Computed values

ScPb2NbO6 [Pmm2]
functional: HSE03
calculated bandgap energy: 3.2 eV
lab value: ScPb2NbO6 (alloy, Pm-3m): band gap 3.2 eV (optical absorption edge)

BaAl$_2$PbO$_6$ [P4/mmm]
functional: r2SCAN+rVV10
density of states within about 0.2 eV of the Fermi energy: 0.455 states/eV per atom